First-principles data

At the r2SCAN+D3 level, CsBa2AsH2 (P-3m1, no. 164) shows a volume of 32 Å³ per atom. At the r2SCAN+rVV10 level, CsLaCdTe3 (Cmcm) shows a lowest optical vibration at Γ of 23 cm⁻¹ and a highest vibration at Γ, with the longitudinal shift of 167 cm⁻¹. According to r2SCAN meta-GGA, InF3 (Pm-3m, no. 221) has a density of 4.03 g/cm³, an energy above competing phases of 18 meV/atom and a cohesive energy of 4.05 eV/atom. Experimentally, InF3 (R-3c) has a cohesive energy of 4.31 eV per atom (heats of formation). Experimentally, InF3 (hexagonal, R-3c) has a density of 4.39 g/cm³ (298 K). According to r2SCAN meta-GGA, NaZr2NbN4 (Cmmm) has a net moment of 0.0 μB per atom. At the r2SCAN+rVV10 level, CuGaSi2As4 (I-4, no. 82) shows a density of 4.87 g/cm³, an energy above competing phases of -13 meV/atom and a cohesive energy of 3.83 eV/atom. At the r2SCAN+D4 level, I-Cu2WSe4 shows a holes' least distance to the next band, among the states near their edge of 0.00 eV, a hole mass in the lightest direction of 0.77 mₑ, a hole mass in the heaviest direction of 3.89 mₑ, a holes' distance to the next band at their edge of 0.01 eV, a ratio of the heaviest to the lightest hole mass within the layers of 1.0 and a hole mass in the lightest direction within the layers of 0.77 mₑ. At the r2SCAN meta-GGA level, KSn2Ta3O10 (P4/mmm, no. 123) shows a density-of-states mass of the electrons of 1.65 mₑ, an electron mass in the lightest direction of 0.39 mₑ, an electrons' distance to the next band at their edge of 0.00 eV, a density-of-states mass of the holes of 1.66 mₑ, a hole mass in the lightest direction of 0.43 mₑ and a holes' distance to the next band at their edge of 0.43 eV. At the r2SCAN meta-GGA level, Ca2AgTa3O10 (I-4m2, no. 119) shows a net moment of 0.0 μB per atom. At the GGA-PBEsol level, Na3BO3 (Imm2) shows a net moment of 0.0 μB per atom. At the HSE06 hybrid DFT level, CsCu3ZnTe3 (R3m, no. 160) shows a theoretical band gap of 0.0 eV. According to r2SCAN+rVV10, InSn2I5 (I4/mcm, no. 140) has a density of 5.60 g/cm³, an energy above competing phases of 12 meV/atom and a cohesive energy of 2.62 eV/atom. At the r2SCAN meta-GGA level, TlAgHgTe2 (Pnma, no. 62) shows a volume of 31 Å³ per atom. At the G0W0 from r2SCAN level, Ca2CdP2 (Cmc21, no. 36) shows a least direct gap by G0W0 from r2SCAN of 2.31 eV and an excess of the least direct gap over the band gap by G0W0 from r2SCAN of 0.00 eV. In the lab, it shows an optical gap of 1.98 eV (at an unstated temperature, by optical measurements). According to r2SCAN+rVV10, K2PdH4F8 (P-1, no. 2) has a volume of 13 Å³ per atom. According to r2SCAN+rVV10, ordered Ta0.5Nb0.5OI2 (Cm, no. 8) has a volume of 27 Å³ per atom. According to r2SCAN meta-GGA, Ca13Mg8Te7O42 (R3, no. 146) has a density of 4.63 g/cm³, an energy above competing phases of 32 meV/atom and a cohesive energy of 5.02 eV/atom.